Computed values

Formula	Symmetry	Case	Functional	Remark	Result	expt.
Er2ZnGe3	Fmmm	-	r2SCAN meta-GGA	-	volume per atom 20.0 A^3/atom	-
Nb2Se	P4/nmm	-	r2SCAN meta-GGA	-	relative spread of the superconducting gap over the Fermi surface (r2SCAN, with any SOC correction) 66 %; r2SCAN London penetration depth λL in the clean limit, including any SOC correction 94 nm; superconducting coherence length in the clean limit 32.3 nm; λ⟨ω²⟩ (r2SCAN, with any SOC correction) 235 meV²; logarithmic moment ω_log of the Eliashberg spectral function at the r2SCAN level, after any spin-orbit correction 12.0 meV	-
Mg2ZnAs2	P3m1	temperature: 300	HSE06 hybrid DFT	-	HSE06 κph(300 K) along the crystallographic c axis from the Peierls–Boltzmann equation 1.21 W m-1 K-1	-
Bi2Ge2S5	P-3m1	-	r2SCAN+D4	-	formation enthalpy -0.29 eV/atom	-
orthorhombic LaScO3	Pnma	-	r2SCANh	-	magnetic moment per atom 0.00 Bohr magnetons per atom	-
CaBe2Ge2-type SrPd2Sb2(112) surface	-	-	r2SCAN meta-GGA	-	E_surf 0.67 J/m2	-
Ca2ScRuO6	P21/c	-	HSE06 hybrid DFT	-	calculated bandgap energy 2.25 eV	-
NbMnPd6	P4/mmm	-	r2SCAN meta-GGA	-	formation enthalpy -0.45 eV/atom	-
NaPtGaO4	Imma	-	r2SCAN meta-GGA	-	shear elastic modulus 53 GPa; Young modulus 142 GPa	-
Lu2Y	R-3m	-	r2SCAN meta-GGA	the magnetic order is undecided	largest site-resolved magnetic moment 0.30 μB; μ0M 0.20 T; modulus of the electron spin polarization P(EF) 5 %; energy of the lowest non-ferromagnetic order relative to the ferromagnetic state 2 meV per magnetic atom	-
CaIrSn	P4/nmm	-	r2SCAN+rVV10	-	mass density 8.53 g cm⁻³; ΔE vs. competing phases 28 meV atom⁻¹; E_coh per atom 5.03 eV/atom; N(EF) 0.46 per eV per atom	-
SrBi2O6	P-31m	-	AMSET without the carriers' screening of phonons (r2SCAN's bands fitted to HSE06's, with spin-orbit coupling)	-	POP share of the total electron scattering rate at 900 K (pure crystal) 98 %; best-to-worst-axis S²σ ratio at 900 K from AMSET, at the electron concentration that maximizes the best-axis S²σ 1.7; AMSET-calculated best-axis power factor (PF) at 900 K, maximized over electron concentration 2.5 μW/(cm K²); electrical conductivity at an electron concentration of 10¹⁹ cm⁻³ and 900 K (AMSET) 11 S/cm; μe (n = 10¹⁹ cm⁻³, 900 K, AMSET) 7 cm²/(V s)	-
Zr3Ti2Ga3	P63/mcm	-	r2SCAN meta-GGA	-	volume per atom 18.7 A^3/atom	volume = 18.94 Å³/atom (diffraction)
alpha-As2Te3	C2/m	-	r2SCAN meta-GGA	-	EPC constant λ at a p-type doping level of 0.1 holes/atom (r2SCAN) 0.74; logarithmic average phonon frequency ω_log at 0.1 holes per atom in r2SCAN 4.7 meV; r2SCAN-based critical temperature for superconductivity in anisotropic theory under p-type doping of 0.1 holes per atom 2.1 K; r2SCAN-calculated critical temperature for superconductivity at a hole doping level of 0.1 per atom 2.0 K	-
Th4N	Pm-3m	-	the bands' velocities (r2SCAN, with PBEsol's spin-orbit correction)	-	r2SCAN plasma energy including any spin-orbit correction 4.37 eV	-
LaMgBi2	P4/nmm	-	DFT (PBEsol)	-	volume per atom 29.0 A^3/atom	-